Calculated properties

Compound	Symmetry	Case	experimental value	Functional	Remark	Result
Si: the Si(001) surface with 1 Al and 3 H added, structure ac494c	-	-	-	PBEsol	-	net change in energy since the start 0.63 eV
AcGaSi(11-22) surface	P-6m2	-	-	DFT-r2SCAN	-	surface formation energy 0.87 J/m^2
LaCu3Zn2	P6/mmm	-	-	DFT-r2SCAN	-	magnetization M 0.00 μB per atom
KYS2	R-3m	-	-	r²SCAN+rVV10	-	magnetization M 0.00 μB per atom
K2LiP	P63/mmc	-	-	r²SCAN+rVV10	-	E_form -0.46 eV atom⁻¹
TlPb2BrCl6	P21/m	-	-	DD-r²SCANH with spin-orbit coupling	-	lowest direct band-to-band transition energy minus band gap in DD-r2SCANH 0.00 eV
Re(0001) with a surface layer of Pt3In (T = 250 °C, strain = +0.5%)	-	-	-	RPBE	-	minimum exchange energy with the second layer 0.81 eV; energy of adsorption of CO on the surface -0.751 eV
CsYCdSe3	Cmcm	-	optical gap 2.54 eV (for light along the 11.1 Å axis, at an unstated temperature, by optical absorption, on a single crystal)	DFT-HSE06	-	computed minimum direct band gap 3.11 eV
LaAg2(011) surface	Imma	-	-	DFT-PBE	-	vacuum work function 3.05 eV
CdGeS3	Cc	-	-	DFT-HSE06	-	computed energy gap 2.80 eV
Th4CN3	Pm-3m	-	-	DFT-r2SCAN	-	magnetization M 0.00 μB per atom
sodium cuprate(III)	C2/m	-	-	a learned potential, on slabs that it relaxed and DFT didn't	-	Wulff-averaged surface energy from slabs optimized by a machine learning interatomic potential without DFT relaxation 0.69 J/m^2; surface area share of the dominant form in the equilibrium morphology (slabs relaxed by ML potential, not DFT) 45 %; Wulff shape flatness (MLIP-relaxed slabs, no DFT relaxation) 2.35; elongation of the equilibrium crystal shape from slabs relaxed with a machine-learned potential rather than DFT 1.26; Wulff particle sphericity Ψ (surface slabs relaxed by a machine-learning force field, not DFT) 0.77
zirconium nitride fluoride(001) surface	Pmmn	-	-	r²SCAN+rVV10	-	IE (semilocal DFT) 5.95 eV; electron affinity (semilocal DFT) 3.49 eV
Sc3TiAs4	Pm-3m	compare: mixture	-	BEEF-vdW	-	BEEF-vdW formation energy -1.176 eV atom⁻¹; σ(ΔE_f) over the BEEF-vdW ensemble 0.186 eV atom⁻¹; uncertainty in the energy above the competing-phase mixture 8 meV/atom; proportion of ensemble members predicting it to be more stable than the competing-phase mixture 0.0 %
NV⁻ defect in diamond strained by (−0.5, −0.5, +0.25)%	-	-	-	r²SCAN with broken-symmetry determinants	-	singlet–triplet splitting E(singlet) − E(triplet) 0.30 eV
LuIrGa	Pnma	-	-	DFT-r2SCAN	-	E_form -0.96 eV atom⁻¹
Ba4Ca2Al9	R-3m	-	-	DFT-r2SCAN	-	volume per atom 27.4 Å³/atom
LiTl2InCl6	Fm-3m	-	-	DFT-HSE06	-	computed energy gap 4.37 eV
Ra5Cl2F8	P3m1	-	-	DFT-r2SCAN	-	D_calc 6.80 g/cm³; energy above the lowest-energy combination of other phases 56 meV/atom; atomization energy per atom 4.91 eV atom⁻¹
PbFCl-type NdSeF	-	-	-	DFT-r2SCAN	4f moments left out	magnetization M 0.00 μB per atom
BaTh4Pt5	Cmcm	-	-	r²SCAN+rVV10	-	E_form -1.19 eV atom⁻¹
LiIn(IO3)4	P-1	-	-	HSE06+D3	-	magnetization M 0.00 μB per atom
LaOsIrP2	P4/nmm	-	-	DFT-r2SCAN	-	magnetization M 0.00 μB per atom
Pd2Pt2SeS3	P-4m2	-	-	r²SCAN+rVV10	-	magnetization M 0.00 μB per atom